DFT results

Calculations on ZnO (zinc oxide) with rSCAN yield a V/N of 11.8 Å3/atom. Experimentally, ZnO (P63mc) has a volume of 11.90 Å³/atom (298 K, diffraction).
Calculations on Al1 Co1 Mn1 Ru1 (space group F-43m, #216) with PET-OMat-S (machine-learned potential) yield a bulk elastic modulus of 212 GPa.
Calculations on CaCoMnGe2 (space group I-4m2) (+1.5% biaxial strain in the (001) plane) with r2SCAN (remark: without LO-TO splitting) yield a highest Γ-point phonon frequency of 254 cm-1.
With rVV10, we obtain for As1 Bi2 In1 O16 Ta4 (space group P1, #1) (remark: doubtful: it includes the strain energy of another functional's geometry) a mixing enthalpy with respect to P-1 InBiTa2O8 and P-1 BiAsTa2O8 of 3.401 meV per atom.
With WC, we obtain for Mo1 V4 Zr1 (space group F-43m, #216) a calculated electronic band gap of 0.00 eV.
Calculations on Au1 La2 Si2 Zn1 (space group P-6m2, #187) with PET-OMAD-S (machine-learned potential) (remark: without LO-TO splitting) yield a highest Γ-point phonon frequency of 312 cm-1.
With LDA, we obtain for Mn1 N2 Sn1 (space group I-42d, #122) (using the ZnSnN2 cell parameters) a density of states within about 0.2 eV of the Fermi energy of 0.349 states/eV per atom, a spin polarization near the Fermi level of 36.42 % and a maximum spin magnetic moment on a single atom of 4.070 Bohr magnetons.
With PBEsol+DMFT, we obtain for Sb1 V1 Zr1 (space group I4/mmm, #139) a largest lasting magnetic moment of any d shell in the paramagnetic regime of 0.286 Bohr magnetons, a largest equal-time local magnetic moment of any d shell of 1.888 Bohr magnetons and a mass enhancement m*/m of 1.228.
Calculations on As4 In4 S1 Zn1 (space group R3m, #160) with PBEsol yield a bulk elastic modulus of 57 GPa.
With PBEsol, we obtain for Mo1 Sn1 W1 (space group I4/mmm, #139) ((001) in-plane biaxial strain of +1%) (remark: without LO-TO splitting) a highest Γ-point phonon frequency of 248 cm-1.
With LDA, we obtain for In1 S3 Si1 (space group C2/m, #12) (remark: doubtful) a harmonic average of the effective mass of holes over crystal directions of 0.764 m_0.
Calculations on Ni1 Pt3 (space group Pm-3m, #221) (using the TaPt3 cell parameters) with LDA (remark: doubtful) yield a spin polarization near the Fermi level of -42.95 %.
Calculations on Br1 F1 O1 Sn2 (space group Cmme, #67) (shear strain of +5.4% between the [010] and [001] directions) with PBEsol yield a ΔE vs. the undeformed cell of 2.869 meV per atom and a σ_shear of 0.929 GPa.
With HSE06, we obtain for B-type yttrium oxide a V/N of 13.7 Å3/atom. In experiments on Y2O3 (Ia-3), the volume is 14.91 Å³/atom (diffraction).
With r2SCAN, we obtain for In1 Mg2 Sn1 Sr1 (space group I4mm, #107) (shear strain of +3.6% between the [110] and [001] directions) a mean NN distance of 3.003 Å, a shortest Mg–X distance (X in the first shell) of 2.898 Å and a maximum first-shell Mg–neighbour separation r_max of 2.948 Å.
Calculations on CsRbH4N2 (space group Pm) (+1.5% biaxial strain in the (001) plane) with PBEsol (remark: without LO-TO splitting) yield a highest Γ-point phonon frequency of 3351 cm-1.